Simulation summary

Crystal & Space group & Functional & Remark & Result & experiment \\
\hline
cubic Fe$_{3}$Co$_{4}$Si & Im-3m, #229 & r2SCAN & - & maximum local moment m$_{max}$ 3.10 μB; J$_{s}$ 2.02 T; absolute DOS spin polarization at E$_{F}$ 8 %; E(lowest non-FM order) − E(FM) 197 meV per magnetic atom & - \\
tetragonal Co$_{7}$Ni$_{8}$Ga & I4/mmm, #139 & r2SCAN & - & maximum local moment m$_{max}$ 2.08 μB; J$_{s}$ 1.22 T; absolute DOS spin polarization at E$_{F}$ 58 %; E(lowest non-FM order) − E(FM) 79 meV per magnetic atom & - \\
trigonal Na$_{9}$Cr$_{5}$O$_{10}$ & P-3m1, #164 & r2SCAN & - & maximum local moment m$_{max}$ 2.44 μB; J$_{s}$ 0.00 T; absolute DOS spin polarization at E$_{F}$ 0.00 %; E(lowest non-FM order) − E(FM) -14 meV per magnetic atom & - \\
PtVO4 & Cmmm & r2SCAN+U & - & maximum local moment m$_{max}$ 0.84 μB; J$_{s}$ 0.00 T; E(lowest non-FM order) − E(FM) -17 meV per magnetic atom & - \\
calcite-type FeBO$_{3}$ & - & HSE06 & - & maximum local moment m$_{max}$ 4.10 μB; J$_{s}$ 0.00 T; E(lowest non-FM order) − E(FM) -101 meV per magnetic atom & ordered moment = 4.7 μB (for Fe, at 77 K), saturation magnetisation = 0.0115 T (300 K) \\
tetragonal MnFeSi$_{4}$ & P4/mmm, #123 & r2SCAN & the magnetic order is undecided & maximum local moment m$_{max}$ 0.74 μB; J$_{s}$ 0.14 T; absolute DOS spin polarization at E$_{F}$ 37 %; E(lowest non-FM order) − E(FM) 3 meV per magnetic atom & - \\
langbeinite-type Rb$_{2}$Ni$_{2}$(SO$_{4}$)$_{3}$ & - & r2SCAN+U & the magnetic order is undecided & maximum local moment m$_{max}$ 1.76 μB; J$_{s}$ 0.00 T; E(lowest non-FM order) − E(FM) -2 meV per magnetic atom & - \\
Y4ScRu3 & P4/mmm & r2SCAN & the magnetic order is undecided & maximum local moment m$_{max}$ 0.72 μB; J$_{s}$ 0.00 T; absolute DOS spin polarization at E$_{F}$ 0.00 %; E(lowest non-FM order) − E(FM) -2 meV per magnetic atom & - \\
AlW(BO3)2 & R-3 & r2SCAN+U & - & maximum local moment m$_{max}$ 1.61 μB; J$_{s}$ 0.00 T; E(lowest non-FM order) − E(FM) -10 meV per magnetic atom & - \\
CaCoTi2O6 & R3 & r2SCAN+U & - & maximum local moment m$_{max}$ 2.62 μB; J$_{s}$ 0.00 T; E(lowest non-FM order) − E(FM) -2 meV per magnetic atom & - \\
hexagonal Rb$_{2}$Ba$_{2}$O & P6$_{3}$/mmc, #194 & r2SCAN & the magnetic order is undecided & maximum local moment m$_{max}$ 0.05 μB; J$_{s}$ 0.00 T; absolute DOS spin polarization at E$_{F}$ 1 % & - \\
Lu6Th2V5Re3B32 & Pm & r2SCAN & - & maximum local moment m$_{max}$ 0.62 μB; absolute DOS spin polarization at E$_{F}$ 0.00 %; E(lowest non-FM order) − E(FM) -8 meV per magnetic atom & - \\
hexagonal Re$_{2}$Mn$_{3}$Si & P6$_{3}$/mmc, #194 & r2SCAN & - & maximum local moment m$_{max}$ 2.40 μB; J$_{s}$ 0.00 T; absolute DOS spin polarization at E$_{F}$ 0.00 %; E(lowest non-FM order) − E(FM) -35 meV per magnetic atom & - \\
orthorhombic FeNbO$_{4}$ & Pbcn, #60 & r2SCAN+U & - & maximum local moment m$_{max}$ 4.01 μB; E(lowest non-FM order) − E(FM) -76 meV per magnetic atom & - \\
rhombohedral Co$_{2}$AlRh$_{3}$S$_{8}$ & R-3m, #166 & r2SCAN+rVV10 & - & maximum local moment m$_{max}$ 2.17 μB; J$_{s}$ 0.00 T; E(lowest non-FM order) − E(FM) -64 meV per magnetic atom & - \\
rhombohedral KFe$_{2}$SbO$_{6}$ & R-3, #148 & r2SCAN+U & - & maximum local moment m$_{max}$ 3.98 μB; J$_{s}$ 0.00 T; E(lowest non-FM order) − E(FM) -8 meV per magnetic atom & - \\
RuAs & Pnma & r2SCAN & - & maximum local moment m$_{max}$ 0.32 μB; J$_{s}$ 0.00 T; absolute DOS spin polarization at E$_{F}$ 0.00 %; E(lowest non-FM order) − E(FM) -13 meV per magnetic atom & - \\
tetragonal CrTiTaO$_{6}$ & P4$_{2}$nm, #102 & r2SCAN & - & maximum local moment m$_{max}$ 2.39 μB; J$_{s}$ 0.00 T; E(lowest non-FM order) − E(FM) -5 meV per magnetic atom & - \\
trigonal Ti$_{2}$W & P-3m1, #164 & r2SCAN+rVV10 & - & maximum local moment m$_{max}$ 0.43 μB; J$_{s}$ 0.00 T; absolute DOS spin polarization at E$_{F}$ 0.00 %; E(lowest non-FM order) − E(FM) -9 meV per magnetic atom & - \\
cubic Cs$_{7}$B$_{12}$H$_{12}$ & Pm-3, #200 & r2SCAN & the magnetic order is undecided & maximum local moment m$_{max}$ 0.02 μB; J$_{s}$ 0.02 T; absolute DOS spin polarization at E$_{F}$ 59 % & - \\
tetragonal Mn$_{3}$Au$_{4}$O$_{8}$ & P4$_{1}$2$_{1}$2, #92 & r2SCAN+U & - & maximum local moment m$_{max}$ 2.86 μB; J$_{s}$ 0.55 T; E(lowest non-FM order) − E(FM) 10 meV per magnetic atom & - \\
orthorhombic Ni$_{2}$CrWO$_{8}$ & Amm2, #38 & r2SCAN & - & maximum local moment m$_{max}$ 1.61 μB; J$_{s}$ 0.00 T; E(lowest non-FM order) − E(FM) -11 meV per magnetic atom & - \\
triclinic Mg$_{2}$Cr$_{2}$VO$_{2}$(PO$_{4}$)$_{3}$ & P1, #1 & r2SCAN+U & the magnetic order is undecided & maximum local moment m$_{max}$ 2.30 μB; J$_{s}$ 0.00 T; E(lowest non-FM order) − E(FM) -22 meV per magnetic atom & - \\
cubic FeNi$_{7}$ & Fm-3m, #225 & r2SCAN & - & maximum local moment m$_{max}$ 3.13 μB; J$_{s}$ 1.09 T; absolute DOS spin polarization at E$_{F}$ 67 %; E(lowest non-FM order) − E(FM) 61 meV per magnetic atom & - \\
monoclinic Fe$_{2}$Al$_{3}$Te$_{2}$ & P2/m, #10 & r2SCAN & - & maximum local moment m$_{max}$ 2.30 μB; J$_{s}$ 0.00 T; absolute DOS spin polarization at E$_{F}$ 0.00 %; E(lowest non-FM order) − E(FM) -8 meV per magnetic atom & - \\
Ti2Cu3 & I4/mmm & r2SCAN & the magnetic order is undecided & maximum local moment m$_{max}$ 0.48 μB; J$_{s}$ 0.00 T; absolute DOS spin polarization at E$_{F}$ 0.00 %; E(lowest non-FM order) − E(FM) -3 meV per magnetic atom & - \\
cubic Mn$_{2}$FeSi & F-43m, #216 & r2SCAN & - & maximum local moment m$_{max}$ 2.96 μB; J$_{s}$ 0.52 T; absolute DOS spin polarization at E$_{F}$ 100 % & - \\
ZrMnCo2As2 & I-42d & r2SCAN & - & maximum local moment m$_{max}$ 3.66 μB; J$_{s}$ 0.38 T; absolute DOS spin polarization at E$_{F}$ 100 %; E(lowest non-FM order) − E(FM) 50 meV per magnetic atom & - \\
gamma-Ni$_{2}$SiO$_{4}$ & - & r2SCAN+U & - & maximum local moment m$_{max}$ 1.70 μB; J$_{s}$ 0.00 T; E(lowest non-FM order) − E(FM) -2 meV per magnetic atom & Ni2SiO4 (Pnma): ordered moment = 2.08 μB (for Ni, 2 K, neutron powder diffraction) \\
Na2PbNiO4 & I212121 & r2SCAN+U & the magnetic order is undecided & maximum local moment m$_{max}$ 1.71 μB; J$_{s}$ 0.15 T; E(lowest non-FM order) − E(FM) -1 meV per magnetic atom & - \\
orthorhombic Ni$_{2}$CrMoO$_{8}$ & Amm2, #38 & r2SCAN & - & maximum local moment m$_{max}$ 1.60 μB; J$_{s}$ 0.00 T; E(lowest non-FM order) − E(FM) -13 meV per magnetic atom & - \\
MgMnGe & P4/nmm & r2SCAN & - & maximum local moment m$_{max}$ 3.58 μB; J$_{s}$ 0.00 T; absolute DOS spin polarization at E$_{F}$ 0.00 %; E(lowest non-FM order) − E(FM) -150 meV per magnetic atom & ordered moment = 3.3 μB (for Mn, give or take 0.1, if the moments lie in the basal plane, at 2 K, by neutron diffraction) \\